## ordered Mg0.5Zn0.5S0.75Se0.25 (P3m1, no. 156), +0.8% (0001) biaxial strain
DFT (PBEsol) results
atomic volume: 21.9 Å³/atom

## ordered Sr0.5Ca0.5HfO3 (Cmmm, no. 65)
MACE-MPA-0+D3(BJ) (machine-learned potential) results
atomic volume: 13.3 Å³/atom

## hcp Fe (P63/mmc), +3% uniaxial strain along [11-20]
DFT (PBE) results
remark: doubtful
atomic volume: 10.3 Å³/atom
lab value: unstrained Fe (Im-3m): volume 11.78 Å³/atom (diffraction)

## ordered Ge0.4Si0.6 (R3m, no. 160), +3% (0001) biaxial strain
Tersoff (force field) results
atomic volume: 22.0 Å³/atom

## TaNb5N6 (Cm, no. 8)
DFT (LDA) results
atomic volume: 10.5 Å³/atom

## Ba2AuVO6 (I4/mmm, no. 139)
PBE+U results
atomic volume: 13.9 Å³/atom

## Ba3HfZr2O9 (Cmmm, no. 65), -1.5% (001) biaxial strain
DFT (PBEsol) results
atomic volume: 14.3 Å³/atom

## CdS (cadmium sulphide) (P63mc, no. 186)
DFT (PBE) results
atomic volume: 25.9 Å³/atom
lab value: CdS (F-43m): volume 24.81 Å³/atom (diffraction)

## Ta2Si (ditantalum silicide) (P-3m1, no. 164)
DFT (PBEsol) results
atomic volume: 17.2 Å³/atom

## Cd4AsPCl2 (Pm), Pm order with 62% unlike pairs
PET-OMat-S+D3(BJ) (machine-learned potential) results
atomic volume: 26.5 Å³/atom

## Ir (iridium), at 4.5 GPa
MACE-MPA-0 (machine-learned potential) results
atomic volume: 14.2 Å³/atom
lab value: Ir (Fm-3m) at ambient pressure: volume 14.15 Å³/atom (diffraction)

## H2CdSiO4 (Pm)
MACE-MPA-0 (machine-learned potential) results
atomic volume: 8.6 Å³/atom

## YBiIn2O6 (P-3m1, no. 164)
SevenNet-l3i5 (machine-learned potential) results
atomic volume: 15.2 Å³/atom

## TiSiO4 (titanium orthosilicate) (F-43m, no. 216), at 4 GPa
BLYP results
atomic volume: 20.7 Å³/atom

## YOs4Sb12 (Im-3, no. 204)
r²SCAN+D3(BJ) results
atomic volume: 23.7 Å³/atom

## orthorhombic SiSe2 (Ibam)
rev-vdW-DF2 results
atomic volume: 27.7 Å³/atom
lab value: volume 28.28 Å³/atom (diffraction)

## ordered Sn0.1Si0.4Ge0.5 (R3m, no. 160), ε_[0001] = +0.8%, uniaxial
DFT (PBEsol) results
atomic volume: 22.7 Å³/atom

## AlGa2N3 (P-3m1, no. 164)
MACE-MPA-0 (machine-learned potential) results
atomic volume: 9.3 Å³/atom

## EuGe2-type barium disilicide
PBE+D3 results
atomic volume: 25.0 Å³/atom
lab value: volume 25.20 Å³/atom (diffraction)

## Ta2CrC3 (Immm, no. 71), +1% (001) biaxial strain
DFT (PBEsol) results
atomic volume: 10.5 Å³/atom

## Ir3MgN (Pm-3m, no. 221)
PET-OMat-S (machine-learned potential) results
atomic volume: 13.8 Å³/atom

## Mn6IrNiN2 (P4/mmm, no. 123)
PET-OMat-S (machine-learned potential) results
atomic volume: 11.2 Å³/atom

## low cristobalite (silica)
DFT (PBE) results
atomic volume: 15.2 Å³/atom
lab value: volume 14.36 Å³/atom (301 K, diffraction)

## SnPbS2 (Fd-3m)
DFT (PBE) results
atomic volume: 26.6 Å³/atom